First-principles data

| Crystal | Symmetry | System | Method | Remark | Magnetic moment [μ_B/atom] | expt. |
|---|---|---|---|---|---|---|
| monoclinic Au4Co4W | Cm | fixed WCo4Rh4 cell | PBEsol | - | 0.3 | - |
| trigonal CoCuIn2Ni2 | P3m1 | biaxial ε∥ = -3%, (0001) plane | PBEsol | - | 0.1 | - |
| tetragonal Ni3Pd | I4/mmm | - | optB88-vdW | - | 0.6 | Ni0.75Pd0.25 (alloy, Fm-3m): saturation moment per atom = 0.59 μB |
| alpha-O4Sr2V | I4/mmm | - | HSE06 | - | 0.1 | - |
| cubic Ba2FeO6Pb | Fm-3m | - | PBEsol+U | not the ground state | 0.4 | - |
| Hf2MnCo3 | R-3m | -1.5% biaxial strain in the (0001) plane, other dimensions held | HSE06 | - | 1.0 | - |
| triclinic MnC18N5H16O4 | P-1 | under uniaxial strain of +4.5% in the [001] direction, other dimensions fixed | RS-DDH | - | 0.1 | - |
| Gd6UO12 | R-3 | - | PBEsol | - | 2.2 | - |
| Heusler Co2FeGe | Fm-3m | - | SOGGA | - | 1.3 | net moment = 1.44 μB/atom |
| monoclinic MnTe4Ti | C2/m | biaxial ε∥ = +0.8%, (100) plane | r2SCAN+rVV10 | - | 0.6 | - |
| PdPt6Ni5 | Immm | - | r2SCAN | - | 0.6 | - |
| Co2Cu5Ni5 | C2/m | +1.5% biaxial strain in the (001) plane, other dimensions held | PBEsol | - | 0.5 | - |
| ScTiCu2 | P4/mmm | - | vdW-DF-cx | - | 0.1 | - |
| hexagonal CuO2V | P63/mmc | - | TM | - | 0.1 | - |
| SrRuO3 | I4/mcm | +1.2% biaxial strain in the (100) plane | r2SCAN | - | 0.4 | unstrained SrRuO3 (orthorhombic distorted perovskite (GdFeO3 type), Pnma): saturation moment per atom = 0.28 μB (high-field magnetization) |
| trigonal MoNb2ReSe8 | P3m1 | fixed Nb2MoReS8 cell | r2SCAN+rVV10 | - | 0.2 | - |
| Co3Al2 | R-3m | +1.6% uniaxial strain along [0001], other dimensions held | r2SCAN | - | 0.7 | - |
| MnCN2 | P63/mmc | - | PBEsol | not the ground state | 1.2 | - |
| tetragonal FeMnNbSc | P42/mmc | biaxial ε∥ = +3%, (001) plane | r2SCAN | - | 0.9 | - |
| trigonal ordered Hf0.5Ti0.5Br3 | P-31m | biaxial ε∥ = +4.5%, (11-20) plane | rev-vdW-DF2 | doubtful: the k-mesh, or the interpolation on it, may be too coarse | 0.1 | - |
| cubic Ba2LuO6Ru | Fm-3m | - | PBEsol+SOC | - | 0.3 | - |
| monoclinic C8Cr3Hf2Ta3 | P2/m | uniaxial [001] strain of +1.5% | r2SCAN | - | 0.4 | - |
| orthorhombic Al2B2Mn3 | Cmmm | antiferromagnetic order between adjacent (100) planes | TASK | - | 0.0 | - |
| CrCo5 | P4/mmm | - | PBEsol | - | 1.0 | - |